Task: estimate the HSE result for NiV2O6 (C2/m).
Answer: highest spin magnetic moment among all atomic sites 1.748 μB

Task: estimate the PET-MAD-S 1.6 (machine-learned potential) result for CsLiSnBr4Cl2 (C2, No. 5) (remark: without LO-TO splitting).
Answer: highest-frequency Γ mode without LO–TO splitting 289 1/cm

Task: estimate the HSE result for TaNbRh2In (Cmcm, No. 63).
Answer: DOS near E_F (about ±0.4 eV) 0.443 states/eV per atom, Hill shear modulus 60.06 GPa, VRH-averaged elastic modulus E 162.0 GPa, highest Γ-point phonon frequency of the simulation cell 264.8 1/cm, formation energy referenced to the I4/mmm phases of Ta2Rh2In and Nb2Rh2In -1.166 meV/atom and ν_VRH 0.349

Task: estimate the GGA-PBEsol result for CaLaAuIn (F-43m).
Answer: Debye temperature from elastic wave velocities 178.2 K

Task: estimate the DFT-LDA result for Ga2B2As2PSb (P2, No. 3) (remark: doubtful: it includes the strain energy of another functional's geometry).
Answer: enthalpy of formation 0.07 eV per atom

Q: What does SevenNet-l3i5+D3(BJ) (machine-learned potential) give for Mg4Nb2O9 (P63/m, No. 176)?
A: The volume per atom is 11.2 A^3/atom.
As measured, Mg4Nb2O9 (P-3c1) has a volume of 10.79 Å³/atom (diffraction).

Q: What does optB88-vdW give for HfSeTe (P-3m1) (remark: without LO-TO splitting)?
A: The highest-frequency Γ mode without LO–TO splitting is 206 1/cm.

Q: What does r²SCAN give for NaInGa2S4 (I4/m, No. 87)?
A: The hole effective mass (harmonic mean over directions) is 1.677 m₀ and the highest Γ-point phonon frequency of the simulation cell is 382.7 1/cm.

Task: estimate the DFT-LDA result for MnHgS2 (P3m1, No. 156) (on the lattice of CdHgS2).
Answer: DOS near E_F (about ±0.4 eV) 0.193 states/eV per atom, DOS spin polarization near E_F -41.99 % and highest spin magnetic moment among all atomic sites 4.289 μB

Task: estimate the DD-RSH-CAM result for K2HfCl4Br2 (I4/m, No. 87) (on the lattice of Rb2HfCl4Br2).
Answer: calculated direct band gap 6.997 eV

Task: estimate the MACE-MPA-0 (machine-learned potential) result for ordered Ba0.5Ca0.5HfO3 (Imm2, No. 44).
Answer: volume per atom 14.0 A^3/atom

Q: What does HSE give for cubic Ca2Sn (Fm-3m, No. 225) (+1% uniaxial strain along [001])?
A: The calculated bandgap is 1.03 eV.
Experiment gives unstrained Ca2Sn (Pnma) a band gap of 0.9 eV (298 K, from conductivity slope or optical absorption edge, not stated which).